monoclinic PbGe4O9 in C2 by optB88-vdW (remark: doubtful: it includes the strain energy of another functional's geometry) -> formation energy -1.77 eV per atom
hexagonal MnB2 in P6/mmm, uniaxially strained by +2.4% along [0001], zero transverse strain by rVV10+SOC -> DOS near EF (about ±0.4 eV) 0.283 states/eV per atom, maximum spin magnetic moment on a single atom 2.195 μ_B, maximum absolute m_orb over all atomic sites 0.007 μ_B [observed: unstrained MnB2 (P6/mmm): ordered moment 2.6 μB (powder, for Mn, neutron diffraction)]
Hf11Ru in Immm, -2.4% biaxial strain in the (010) plane by DFT-PBEsol -> DOS near EF (about ±0.4 eV) 1.056 states/eV per atom, strain energy 7.294 meV/atom, average in-plane stress (σxx + σyy)/2 (tensile > 0) -2.264 GPa
MoPt3NiSi7 in Pmm2 by DFT-PBEsol -> formation energy -0.39 eV per atom
orthorhombic GeSi5 in C222 by DFT-HSE06 -> conduction-band effective mass 0.34 m_0
tetragonal Mo2Ru3 in I4/mmm by TPSS -> DOS near EF (about ±0.2 eV) 1.225 states/eV per atom
Y4AlP5 in I4/m by PET-OMAD-S (machine-learned potential) -> minimum optical phonon frequency ω_min at the Γ point (imaginary modes negative) -99.48 cm-1
monoclinic ScTaS4 in P2/m, +0.8% isotropic strain within the (100) plane by rVV10 -> strain energy 1.299 meV/atom, average in-plane stress (σxx + σyy)/2 (tensile > 0) 1.200 GPa
tetragonal La2RhPdB2N2 in P-4m2 by DFT-r2SCAN -> C33 285.8 GPa, C44 68.89 GPa, Poisson's ratio νH in the Hill approximation 0.306, polycrystalline longitudinal sound velocity 5.756 km/s, transverse sound velocity vt of the polycrystalline aggregate 3.045 km/s, θD from the mean sound velocity 418.2 K
trigonal Ti2Co8NiGa in P3m1 by DFT-PBEsol -> formation energy -0.16 eV per atom
tetragonal WRhNiAg in P4mm by DFT-r2SCAN (remark: doubtful: it includes the strain energy of another functional's geometry) -> formation energy 0.33 eV per atom
BaCdAsF in P4/nmm, +0.75% uniaxial strain along [001] by DD-RSH-CAM -> calculated E_gap 1.94 eV
monoclinic Sn2H2Cl4 in P21/c, under 1 GPa by rVV10 -> conduction-band effective mass 1.19 m_0
tetragonal Mg3RuAu2 in P4/mmm by DFT (LDA) -> cell volume per atom 15.9 Å3/atom
orthorhombic HfPd6Al in Amm2 by OFR2 (remark: doubtful: it includes the strain energy of another functional's geometry) -> formation energy -0.75 eV per atom
trigonal CsMnBiCl6 in P312 by DFT-PBEsol -> polycrystalline shear modulus in the Voigt-Reuss-Hill approximation 5.38 GPa, E_VRH 14.45 GPa, C11 28.70 GPa, C12 16.91 GPa, C13 11.04 GPa, C33 15.07 GPa
21R-SiC, +2.25% shear, axes [1-100] and [0001] by PET-OMat-S+D3(BJ) (machine-learned potential) -> strain energy 2.602 meV/atom, shear stress σs 3.639 GPa
cubic Cs2TaBr6 in Fm-3m by PET-MAD-S 1.6 (machine-learned potential) (remark: without LO-TO splitting) -> highest Γ-point phonon frequency 204 cm-1
monoclinic PtAg2Sn4 in C2/m by DFT-r2SCAN -> cell volume per atom 22.6 Å3/atom
monoclinic SnWSe4 in P2/m by r²SCAN+rVV10 -> DOS near EF (about ±0.2 eV) 0.321 states/eV per atom, polycrystalline shear modulus in the Voigt-Reuss-Hill approximation 24.87 GPa, E_VRH 61.11 GPa, Poisson's ratio νH in the Hill approximation 0.229
cubic KRuO3 in Pm-3m by DFT-r2SCAN -> cell volume per atom 11.6 Å3/atom
Ni3Li in Pmm2 by PET-OMat-S (machine-learned potential) -> cell volume per atom 10.8 Å3/atom
UO3 in P212121, +1.8% shear strain between [100] and [010] by DFT-r2SCAN -> strain energy 1.327 meV/atom, shear stress σs 1.744 GPa
rhombohedral ordered In0.5Al0.5Te in R3m by DFT-r2SCAN -> cell volume per atom 28.7 Å3/atom
Sr3TiFe2O9 in P4/mmm, -0.8% uniaxial strain along [110] by DFT-PBEsol -> cell volume per atom 11.2 Å3/atom
Lu2Ge2O7 in P43212 by DFT-PBEsol -> formation energy -2.64 eV per atom
tetragonal Zr2MnZn in P4/mmm, under 5 GPa by DFT-PBEsol -> cell volume per atom 16.1 Å3/atom
Rb2O in R-3m by DFT-HSE06 -> calculated E_gap 1.28 eV
rhombohedral MgSc2O in R-3m by BEEF-vdW -> formation energy -1.48 eV per atom
rhombohedral KLiNb2S6 in R3 by DFT-PBEsol -> conduction-band effective mass 1.10 m_0
rhombohedral LiScHf2O6 in R3, lattice fixed to that of LiScPb2O6 by DFT-PBEsol -> mean distance to the closest neighbouring atom 2.080 angstrom, ⟨dNN⟩ (Hf site, 6-fold coordination) 2.116 angstrom
CHN in I4mm by r²SCAN+D3(BJ) (remark: doubtful) -> cell volume per atom 12.8 Å3/atom